ZnAu₃GaSe₄ [#6] by r2SCAN+rVV10 => net spin moment 0.00 μB per atom
cristobalite-type BPO₄ by r2SCAN0 => atomic volume 10.4 Å3/atom [measured: volume = 10.38 Å³/atom (diffraction)]